First-principles data

Within r2SCAN, Lu3Pt5Al6 in Immm is found to have a formation energy of -1.19 eV/atom. NaAlSi in P4/nmm was studied in PBE, where its magnetic moment equals 0.00 μB/atom. Within r2SCAN, KSrNiSb in Pnma is found to have a volume of 29.2 Å³/atom. Within r2SCAN, scheelite-type LuVO4 in I41/a is found to have a volume of 11.3 Å³/atom. In experiments on LuVO4 (I41/amd), the volume is 12.80 Å³/atom (298 K, diffraction). LaIr3Si2 in Cccm was studied in r2SCAN, where its density equals 12.81 g/cm³, its energy above competing phases equals 12 meV/atom, its cohesive energy equals 6.80 eV/atom and its states at Fermi level equals 0.24 per eV per atom. Zr5Os3C in P4/nmm was studied in r2SCAN, where its formation energy equals -0.64 eV/atom. GdZnSi in P63/mmc was studied in r2SCAN, where its shear modulus equals 64.5 GPa and its Young's modulus equals 156 GPa. V2OsIr2Zn in P-4m2 was studied in r2SCAN, where its volume equals 13.6 Å³/atom. MgAlSiN3 in Cc was studied in PBE, where its volume equals 10.8 Å³/atom. Within PBE, CeTa2B6 in Immm (no spin) is found to have a density of 9.41 g/cm³, a cohesive energy of 7.05 eV/atom and a states at Fermi level of 0.64 per eV per atom. Ti3Cd5B4 in P-6m2 was studied in r2SCAN, where its formation energy equals -0.57 eV/atom. Rb3PSe4 in I-43m was studied in r2SCAN+rVV10, where its magnetic moment equals 0.00 μB/atom. ScV2Mn6Ge4 in P6/mmm was studied in r2SCAN, where its magnetic moment equals 0.00 μB/atom. Cu4TiS4 in I-42m was studied in HSE06, where its formation energy equals -0.76 eV/atom. FeV2O6 in C2/c was studied in r2SCAN+U, where its magnetic moment equals 0.00 μB/atom. Pb2Au4SeS3 in C2 was studied in r2SCAN+rVV10, where its formation energy equals -0.27 eV/atom. Within G0W0 with the Bethe-Salpeter equation (from r2SCAN), H2SiO2 in R-3m is found to have a computed optical gap by G0W0 and the Bethe-Salpeter equation of 8.92 eV, an energy of the lowest direct exciton by G0W0 and the Bethe-Salpeter equation of 8.96 eV and a computed binding energy of the exciton that the optical gap counts of 2.09 eV. Within r2SCAN+rVV10, K2MgSiSe4 in I-42m is found to have a computed band gap of 3.17 eV. Ca3Lu2Ge3 in P63/mcm was studied in r2SCAN, where its magnetic moment equals 0.00 μB/atom. Within r2SCAN, CsNiO2 in C2/c is found to have a largest atomic moment of 0.66 μB, a magnetisation of 0.00 T and a lead of parallel spins over the best other order of 0.0 meV per magnetic atom. Within HSE06+D3, ordered Hf0.5Ti0.5Se2 in P2/m is found to have a computed band gap of 0.20 eV. V2Mo3C5 in P63/mmc was studied in PBE, where its volume equals 9.8 Å³/atom. Zr5Pb3P in P63/mcm was studied in r2SCAN, where its volume equals 21.9 Å³/atom. EuBi3O4Br4 in P4mm was studied in r2SCAN+rVV10, where its volume equals 20.7 Å³/atom.